Calculated properties

LiKF2 (space group C2/m, No. 12) by PET-MAD-S 1.6 (machine-learned potential) -> volume 14.2 Å³/atom
Zn2CdMgO4 (space group Cmmm, No. 65) by LDA -> calculated minimum direct energy gap 0.878 eV
CdSr2Se3 (space group Immm, No. 71) by GW (G0W0@r2SCAN) -> calculated minimum direct energy gap 2.648 eV
ZnPd2Ta (space group P4/mmm, No. 123) by HSE06 -> calculated bandgap 0.00 eV
Ga3N2As (space group P3m1, No. 156) by r2SCAN -> unit cell dimension a 3.441 Å, lattice constant c 17.16 Å, volumetric mass density 5.891 g/cm³, average nearest-neighbour interatomic distance 2.048 Å, shortest bond length from As to its first coordination sphere 2.297 Å, longest As bond length in the first coordination shell 2.466 Å
SnAg2F6 (space group P-31m, No. 162), in the unit cell of Na2SnF6 by DD-r2SCANH -> calculated bandgap 4.94 eV
PdCs2F6 (space group P-3m1, No. 164), pressurized to 20 GPa by PBEsol (remark: without LO-TO splitting) -> highest optical phonon frequency at Γ 641 1/cm
Pb5SnTe6 (space group P-31m, No. 162) by LDA -> Debye characteristic temperature from elastic data 171.9 K
ZnHg2Mg3S6 (space group P3m1, No. 156) by HISS+SOC -> calculated bandgap 2.08 eV
Zn3AgKS2O2 (space group Cm, No. 8) by r2SCAN (remark: doubtful: the cell and its end members may not have kept one structure) -> energy of mixing ΔE_mix (reference states: KAgZn3O4 and KAgZn3S4, both in space group Cm) 67.90 meV per atom
Fe2Sr2OS2Cl2 (space group I4/mmm, No. 139), uniaxial strain ∥ [001]: +1% by MACE-MPA-0 (machine-learned potential) -> frequency of the lowest Γ-point optical mode (negative values denote imaginary frequencies) -55.08 1/cm
SrAl2Bi2 (space group P63/mmc) by PBEsol+D3 -> calculated bandgap 0.00 eV
SrSn4S5 (space group Immm) by PET-OMAD-S (machine-learned potential) -> ω_max(Γ) of the simulation cell 244.8 1/cm
LaCuGe (space group P-6m2) by r2SCAN -> formation energy from the elements -0.72 eV/atom
AlGaCaS4 (space group P4/nbm, No. 125), in the unit cell of SrGaAlS4 by r2SCAN -> calculated minimum direct energy gap 3.244 eV
PbAgLiF6 (space group P312, No. 149) by r2SCAN -> calculated bandgap 0.84 eV
PdSe (palladium(II) selenide) (space group P4_2/mmc, No. 131) by r2SCAN -> volume 21.9 Å³/atom; vs experimental value: PdSe (P42/mbc): volume 19.50 Å³/atom (153 K, diffraction)
VSe2 (vanadium diselenide) (space group R3m, No. 160) by r2SCAN+D3(BJ)-ATM -> volume 20.5 Å³/atom
alpha-germanium telluride, uniaxial strain ∥ [1-100]: -0.5% by HSE06 -> calculated bandgap 0.69 eV; vs experimental value: unstrained GeTe (distorted rock salt, R3m): band gap 0.6 eV
Pd2NbTa (space group P4/mmm, No. 123) by r2SCAN -> unit cell dimension a 2.798 Å, lattice constant c 4.107 Å, volumetric mass density 12.57 g/cm³, average nearest-neighbour interatomic distance 2.798 Å, mean interatomic distance between niobium and its 12 nearest neighbouring atoms 2.833 Å, mean interatomic distance between tantalum and its 12 nearest neighbouring atoms 2.833 Å
Pb3SeO4I2 (space group Amm2) by r2SCAN (remark: doubtful: two programs disagree under PBEsol) -> electron effective mass m* 0.52 m_0
Zn2BeMnO4 (space group I-42m, No. 121), uniaxial strain ∥ [110]: -1.6% by MS1 -> magnetic moment per atom 0.62 μB per atom
Sn2AlIn (space group P4/mmm, No. 123) by optB88-vdW -> formation energy from the elements 0.08 eV/atom
Al2Ga3InP6 (space group Pmm2, No. 25) by r2SCAN (remark: without LO-TO splitting) -> highest optical phonon frequency at Γ 452 1/cm